How well do first-principles methods describe cubic K2LiAlF6 (Fm-3m)?

Lattice constant a: calculated: r²SCAN 7.797 Å | measured: 7.842 Å (diffraction); 7.865 Å (cubic elpasolite, high-pressure form)
Volume: calculated: r²SCAN 11.94 Å³/atom; r2SCAN0 11.73 Å³/atom; PET-MAD-S 1.6 (machine-learned potential) 11.96 Å³/atom; optPBE-vdW 12.46 Å³/atom; AFQMC on the volume (with the RPA's size correction and r2SCAN's curve) 11.92 Å³/atom; PBEsol 12 Å³/atom; PBE0 12.24 Å³/atom; r2SCAN+rVV10 11.7 Å³/atom | measured: 12.06 Å³/atom (diffraction)